DFT results

## rhombohedral La$_2$Pd$_{15}$Au$_2$ (space group R$\bar{3}$m, No. 166)
r2SCAN, with independent particles results
extinction coefficient k of the film at 193 nm: 1.61
optical constant n of the film at a wavelength of 193 nm: 0.95

## rhombohedral MoO$_3$ (space group R3c, No. 161)
r2SCAN+U results
E$_{form}$: -1.89 eV/atom
lab value: MoO3 (Pnma): formation enthalpy = -745.3 kJ/mol (298 K, Kubaschewski thermochemical tables)

## orthorhombic BaBiFeTiO$_6$ (space group Pmc2$_1$, No. 26), (1 1 2) face
r2SCAN+U results
E$_{surf}$: 1.12 J m-2

## Na3B4C4 (space group P-6m2)
r²SCAN results
net magnetic moment μ: 0.00 μB/atom

## orthorhombic PdSnS (space group Pca2$_1$, No. 29)
rev-vdW-DF2 results
calculated density: 7.25 g/cc
decomposition energy (negative if stable): -31 meV/atom

## Cs2NaSn3Sb3 (space group P3m1), temperature: 600, bands: hse06, carriers: electrons, doping: 19
perturbation theory (r2SCAN) results
high-frequency dielectric constant ε$_∞$ used in the AMSET calculation: 10.4

## tetragonal Ba$_5$Sr$_2$La$_6$Mg$_{16}$Au$_{18}$Te$_{13}$ (space group P4/mmm, No. 123)
r²SCAN results
calculated density: 7.60 g/cc
decomposition energy (negative if stable): 45 meV/atom
atomization energy per atom: 3.76 eV/atom
electronic density of states at the Fermi level N(E$_F$): 0.30 per eV per atom

## L21 Ni$_2$ZrAl
phonons alone in r2SCAN, at 300 K results
electron mean free path λ at 300 K (r2SCAN): 2.0 nm

## Ta2Pb2CS2 (space group R-3m)
vdW-DF3-opt2 results
decomposition energy (negative if stable): 24 meV/atom
electronic density of states at the Fermi level N(E$_F$): 0.32 per eV per atom

## cubic Y$_3$InO (space group Pm$\bar{3}$m, No. 221)
r²SCAN results
volume: 21.7 Å³/atom

## cubic GaN (space group Pm$\bar{3}$n, No. 223), (1 1 0) face
r²SCAN results
E$_{surf}$: 1.22 J m-2

## cubic MgO (space group Fm$\bar{3}$m, No. 225)
r²SCAN results
calculated density: 3.63 g/cc
decomposition energy (negative if stable): -1584 meV/atom
atomization energy per atom: 5.26 eV/atom
lab value: density = 3.5 g/cm³ (theoretical density), cohesive energy = 1000 kJ/mol, or 5.182 eV per atom (not a direct heat of vaporisation)

## orthorhombic Cu$_2$CdSiTe$_2$Se$_2$ (space group Fmm2, No. 42)
r2SCAN+rVV10 results
net magnetic moment μ: 0.00 μB/atom

## ScAl7P8 (space group P-4m2), (100) surface
r²SCAN results
E$_{surf}$: 1.00 J m-2

## monoclinic KTl$_2$LaS$_3$ (space group P2$_1$/m, No. 11)
an optimally tuned hybrid (PBE-based) results
tuned short-range exact-exchange mixing parameter: 23.4 %
mean-square spread of the Wannier orbital chosen for optimal tuning: 6.40 Å²

## CaGe(BO3)2 (space group R-3)
r²SCAN results
net magnetic moment μ: 0.00 μB/atom